First-principles data

crystal	space group	functional	result	expt.
Mg$_5$Se$_2$Te$_3$	I-4m2	DFT-PBEsol	ρ 3.628 g/cc; average nearest-neighbor distance ⟨d$_{NN}$⟩ 2.671 Å; cell length a 4.423 Å; cell length c 30.99 Å; average distance from the Mg site to its 4 nearest neighbors 2.703 Å	-
LaZn	Pm-3m	DFT-PBEsol	ρ 6.763 g/cc; average nearest-neighbor distance ⟨d$_{NN}$⟩ 3.194 Å; cell length a 3.688 Å; average distance from the La site to its 8 nearest neighbors 3.194 Å	a = 3.76 Å (diffraction)